{"compound": "Sr2As", "space_group": "R-3m, #166", "method": "r2SCAN+rVV10", "formation energy from the elements [eV per atom]": -1.03}
{"compound": "WKO2N", "space_group": "Pmc21, #26", "method": "r2SCAN+rVV10", "formation energy from the elements [eV per atom]": -1.80}
{"compound": "tetragonal BaO2", "method": "r2SCAN+rVV10", "formation energy from the elements [eV per atom]": -2.17, "measured": "formation enthalpy -634.2 kJ/mol (298 K, Kubaschewski thermochemical tables)"}
{"compound": "ordered Na0.5Li2.5As", "space_group": "P4/nmm, #129", "method": "r2SCAN", "formation energy from the elements [eV per atom]": -0.74}
{"compound": "Zn4CdCa", "space_group": "P-6m2, #187", "method": "r2SCAN", "formation energy from the elements [eV per atom]": -0.21}
{"compound": "ZnGeN2", "space_group": "Pmc21, #26", "method": "r2SCAN", "formation energy from the elements [eV per atom]": -0.31}
{"compound": "Cu7Mg4Li7Sb2", "space_group": "P-3m1, #164", "method": "r2SCAN", "formation energy from the elements [eV per atom]": -0.32}
{"compound": "α-LaC2", "method": "r2SCAN", "formation energy from the elements [eV per atom]": -0.32, "measured": "formation enthalpy -17 kcal/mol (298 K)"}
{"compound": "EuBN", "space_group": "Cmcm, #63", "method": "r2SCAN", "formation energy from the elements [eV per atom]": -1.08}
{"compound": "NaOH·H2O", "space_group": "Cc", "method": "r2SCAN", "formation energy from the elements [eV per atom]": -1.26, "measured": "NaOH(H2O) (Pbca): formation enthalpy -732.7 kJ/mol (298 K)"}
{"compound": "GaCsSI2", "space_group": "P-1, #2", "method": "r2SCAN", "formation energy from the elements [eV per atom]": -1.14}
{"compound": "PtAcSi3", "space_group": "I4mm, #107", "method": "PBEsol", "formation energy from the elements [eV per atom]": -0.87}
{"compound": "CoPS", "space_group": "P2/m, #10", "method": "r2SCAN", "formation energy from the elements [eV per atom]": -0.48}
{"compound": "SnHf", "space_group": "P213, #198", "method": "r2SCAN", "formation energy from the elements [eV per atom]": -0.29}
{"compound": "Sc2In4O9", "space_group": "P-3c1", "method": "r2SCAN", "formation energy from the elements [eV per atom]": -2.48}
{"compound": "Li2Ge3ON4", "space_group": "Cm, #8", "method": "r2SCAN", "formation energy from the elements [eV per atom]": -0.76}